CoFe (space group Cmmm), (100) surface, 8.3 Å film; GGA-PBEsol; mean NN distance 2.361 Å; separation of the film's two opposite outermost atomic planes 6.914 Å; minimum distance between any two atoms 2.335 Å
beta-K2CO3, B replacing C (B_{C}), doped with 25% boron; LDA; M_tot per cell 0.964 Bohr magnetons; maximum local spin moment 0.186 Bohr magnetons
PbSiGe2(100) (space group Pmn2_1), d_slab = 8.4 Å; PET-OMAD-S (machine-learned potential); γ_surf 0.8 J m-2
FeB-type TiSi (space group Pnma); GGA-PBE; cell parameter a 6.534 Å; length of lattice vector b 3.648 Å; unit cell dimension c 5.008 Å; ρ 4.226 g cm⁻³; mean NN distance 2.488 Å; minimum distance between any two atoms 2.408 Å [observed: a = 6.55, b = 3.64, c = 4.99 Å (published cell of synthetic TiSi, on the paper's own axes), density = 4.21 g/cm³ (X-ray)]
Sb4SeSTe4 (space group Pm); PET-MAD-S 1.6 (machine-learned potential); E_f -0.2 eV/atom
NiAs-type CrSb(10-10), d_slab = 3.4 Å; GGA-PBE; D(E) averaged from about 0.2 eV below to about 0.2 eV above EF 0.931 states/eV per atom; spin polarization around the Fermi energy 29.78 %; maximum local spin moment 3.694 Bohr magnetons
IrPtSi2 (space group P2_1/m); SevenNet-l3i5 (machine-learned potential); lowest optical phonon frequency at Γ (imaginary shown as negative) 22.24 cm⁻¹
HfZrW3Ti3Si8 (space group Pmm2); GGA-PBEsol; D(E) averaged from about 0.4 eV below to about 0.4 eV above EF 0.547 states/eV per atom
Pb4SnSe4Te (space group R3m), Br replacing Se (Br_{Se}) (site 3 of 4), doped with 8.33% bromine; r²SCAN; theoretical largest energy gap near the Fermi level 0.338 eV; theoretical energy of the lowest unoccupied state relative to the highest occupied state 0.000 eV [observed: undoped Pb4SnSe4Te (alloy, Fm-3m): band gap = 0.14 eV (300 K, handbook value)]
NbN(110) (space group I4_1md), d_slab = 7.1 Å; GGA-PBEsol; ionisation energy 2.8 eV
Co2PtNi3Si6 (space group Pm), neutral Ni vacancy (V_{Ni}) (site 2 of 3), 24-atom supercell; BLYP; D(E) averaged from about 0.4 eV below to about 0.4 eV above EF 0.312 states/eV per atom
YIn2Ga9N12 (space group P1); GGA-PBE; cell parameter a 6.323 Å; length of lattice vector b 6.677 Å; unit cell dimension c 8.539 Å
BiSbSeTe2 (space group R3m), sheet, 1-layer-thick film; PBE+D3(BJ) (remark: doubtful); electron affinity χ 4.4 eV
Nb2C(11-20) (space group P-3m1), d_slab = 7.8 Å; GGA-PBEsol; γ_surf 3.3 J m-2
In2AlAs2Sb(100) (space group Imm2), d_slab = 6.5 Å; RPBE; ionisation energy 4.8 eV
CoRuGeSi (space group P4mm); GGA-PBEsol; volume 13 Å^3/atom
L12 CoPd3, neutral antisite Co on the Pd sublattice (Co_{Pd}), 32-atom supercell; GGA-PBE; D(E) averaged from about 0.4 eV below to about 0.4 eV above EF 1.415 states/eV per atom; spin polarization around the Fermi energy -64.68 %; M_tot per cell 25.75 Bohr magnetons; maximum local spin moment 2.057 Bohr magnetons
Hf2TiSiO8 (space group I-4m2); MACE-MPA-0 (machine-learned potential); volume 12 Å^3/atom
Pt3ZnO6 (space group Cmmm), neutral Pt vacancy (V_{Pt}) (4-fold site), 30-atom simulation cell, with respect to the elemental phases; GGA-PBEsol (remark: doubtful); defect formation enthalpy ΔHf 2.5 eV
Sn3GeS2Se6, sheet; GGA-PBEsol; E_f -0.3 eV/atom
GaAlN2 (space group P3m1), neutral Ga vacancy, 36-atom cell; r²SCAN (remark: doubtful); M_tot per cell 3 Bohr magnetons
ordered AlAs0.5Sb0.5 (space group R3m), Si replacing Al (Si_{Al}) (next to 1 As and 3 Sb), +1.5% (0001) biaxial strain ({111} of the parent cubic lattice), 1 out of 14 replaced; r²SCAN; theoretical largest energy gap near the Fermi level 1.014 eV; theoretical energy of the lowest unoccupied state relative to the highest occupied state 0.000 eV
AlNbO4(010) (space group Pbcn), d_slab = 16.9 Å; HSE06; electron affinity χ 3.7 eV
HfTiVMoO8 (space group P2); GGA-PBE; ρ 5.559 g cm⁻³; mean NN distance 1.971 Å; cell parameter a 5.505 Å; length of lattice vector b 5.511 Å; unit cell dimension c 5.644 Å; ∠(a, c) of the conventional cell 119.0 deg